Computed values

According to DFT-PBEsol, vanadium monocarbide (Cmcm) has a mean atomic volume of 8.2 Å^3/atom. Experiment gives VC (Fm-3m) a volume of 9.14 Å³/atom (diffraction).

According to DFT-PBEsol, MnCo (Cmmm) (remark: not the ground state; doubtful) has a mean atomic volume of 10.4 Å^3/atom.

At the DFT (r2SCAN) level, Zn3MoO6 (R3) (under biaxial strain of +2% in the (0001) plane) shows a mean atomic volume of 11.5 Å^3/atom.

At the AM05 level, CsKRb2Mg4Bi4 (I4mm) shows a mean atomic volume of 36.3 Å^3/atom.

According to DFT (r2SCAN), Sc2PBi (P63/mmc) (under 0.5 GPa) has a mean atomic volume of 22.5 Å^3/atom.

At the SevenNet-0 (machine-learned potential) level, TaMoZn4 (F-43m) shows a mean atomic volume of 14.6 Å^3/atom.

According to DFT (LDA), AlB2-type zirconium diboride (under biaxial strain of -1% in the (10-10) plane) has a mean atomic volume of 9.7 Å^3/atom. Experimentally, unstrained ZrB2 (P6/mmm) has a volume of 10.18 Å³/atom (diffraction).

According to r2SCAN+rVV10, MoTeS4 (P2/m) (under biaxial strain of +2% in the (100) plane) has a mean atomic volume of 23.2 Å^3/atom.

According to PET-MAD-S 1.6+D3(BJ) (machine-learned potential), NaAlP2Se4S2 (P1) has a mean atomic volume of 23.0 Å^3/atom.

According to DFT (r2SCAN), Ta3Tl (P4/mmm) (at 1.5 GPa) has a mean atomic volume of 18.8 Å^3/atom.

According to PET-MAD-S 1.6 (machine-learned potential), CaCd2ZnTe4 (R3m) has a mean atomic volume of 35.5 Å^3/atom.

At the DFT (r2SCAN) level, Si2CSn (Fmm2) (under biaxial strain of +1.5% in the (010) plane) shows a mean atomic volume of 19.1 Å^3/atom.